When Re2SSeTe2 (P-1) is calculated with rVV10, the mean atomic volume is 23.5 A^3/atom. When In<sub>3</sub>GaP<sub>2</sub>Sb<sub>2</sub> (Amm2) is calculated with GGA-PBEsol, the mean atomic volume is 28.3 A^3/atom. When Mg<sub>3</sub>V<sub>2</sub>O<sub>8</sub> (R-3m) is calculated with HISS, the mean atomic volume is 10.8 A^3/atom. In the lab, SrMoO4 (I41/a) shows a volume of 14.55 Å³/atom (diffraction). We ran LDA on tetragonal SrMoO<sub>4</sub> and found that its mean atomic volume is 13.8 A^3/atom. When Mg3SSe2 (Immm) is calculated with r²SCAN+D4, the mean atomic volume is 19.3 A^3/atom. We ran PET-OMAD-S (machine-learned potential) on La<sub>8</sub>As<sub>3</sub>PSe<sub>4</sub> (C2) and found that its mean atomic volume is 28.0 A^3/atom. When Ru<sub>4</sub>Al<sub>3</sub>Ge<sub>3</sub> (Cmmm) is calculated with GGA-PBEsol, the mean atomic volume is 13.7 A^3/atom. When Hf3AuCu2Zn3 (P-62m) is calculated with GGA-PBEsol, the mean atomic volume is 16.1 A^3/atom. Experimentally, CdO (Fm-3m) has a volume of 12.95 Å³/atom (diffraction). We ran GGA-PBEsol on rock-salt CdO and found that its mean atomic volume is 13.0 A^3/atom. When Zr<sub>3</sub>ScFeCo<sub>3</sub> (C2/c) is calculated with r²SCAN, the mean atomic volume is 16.2 A^3/atom. We ran rev-vdW-DF2 on HfMoSn<sub>3</sub>Se<sub>10</sub> (Cm) and found that its mean atomic volume is 25.5 A^3/atom. When CuAg<sub>5</sub>Sn<sub>2</sub>Sb<sub>2</sub> (Pm) is calculated with r²SCAN, the mean atomic volume is 20.9 A^3/atom. When AgSbSeS<sub>2</sub> (Cm) is calculated with GGA-PBEsol, the mean atomic volume is 24.7 A^3/atom. We ran GGA-PBEsol on Zr<sub>4</sub>Ta<sub>2</sub>Si<sub>4</sub>C (C2/m) and found that its mean atomic volume is 18.1 A^3/atom. We ran SCAN+rVV10 on CsRbH<sub>2</sub>Br<sub>3</sub>Cl (C2) and found that its mean atomic volume is 30.7 A^3/atom. When MoPd5Ag2 (I4/mmm) is calculated with GGA-PBEsol (remark: doubtful: it relaxed to a cell whose proportions differ from the given one's by over 8%), the mean atomic volume is 15.1 A^3/atom. We ran PET-OMat-S (machine-learned potential) on MnFe<sub>2</sub>CoNi<sub>6</sub> (P2<sub>1</sub>/m) and found that its mean atomic volume is 11.2 A^3/atom. We ran r²SCAN on Ta<sub>4</sub>V<sub>2</sub>MnCo<sub>5</sub> (Amm2) and found that its mean atomic volume is 13.2 A^3/atom. When PbGeTe<sub>6</sub> (P4/mmm) is calculated with SG4, the mean atomic volume is 30.2 A^3/atom. When RhPt2 (I41/amd) is calculated with r²SCAN, the mean atomic volume is 14.8 A^3/atom. When Pd<sub>2</sub>PtZn<sub>2</sub>O<sub>8</sub> (C2/m) is calculated with r²SCAN, the mean atomic volume is 11.4 A^3/atom. When Zr<sub>3</sub>S<sub>3</sub>Se<sub>2</sub>Te (Cm) is calculated with rev-vdW-DF2, the mean atomic volume is 25.0 A^3/atom. When Ra<sub>2</sub>Sn (Fm-3m) is calculated with HSE, the mean atomic volume is 54.1 A^3/atom. When In<sub>2</sub>BiS<sub>4</sub> (Imma) is calculated with SevenNet-0 (machine-learned potential), the mean atomic volume is 26.7 A^3/atom. We ran r²SCAN on MgYNi2Si2 (P-3m1) and found that its mean atomic volume is 15.6 A^3/atom. We ran GGA-PBEsol on Cu<sub>4</sub>In<sub>4</sub>Se<sub>5</sub>S<sub>3</sub> (Imm2) and found that its mean atomic volume is 22.8 A^3/atom. We ran r²SCAN on Rb2NbF2Br4 (C2/m) and found that its mean atomic volume is 29.9 A^3/atom. When W<sub>2</sub>SnS<sub>4</sub>Se<sub>2</sub> (Cm) is calculated with PET-MAD-S 1.6+D3(BJ) (machine-learned potential), the mean atomic volume is 20.6 A^3/atom. We ran GGA-PBEsol on In2Ga2N3As (P3m1) and found that its mean atomic volume is 16.0 A^3/atom. When Fe2Pt3Ni (P4/mmm) is calculated with r²SCAN, the mean atomic volume is 13.6 A^3/atom. We ran GGA-PBEsol on Cs<sub>2</sub>InCrI<sub>2</sub>Cl<sub>4</sub> (I4/mmm) and found that its mean atomic volume is 33.3 A^3/atom. We ran SevenNet-l3i5 (machine-learned potential) on MgGa8 (I4/mmm) (remark: doubtful: it relaxed to a cell whose proportions differ from the given one's by over 8%) and found that its mean atomic volume is 19.0 A^3/atom.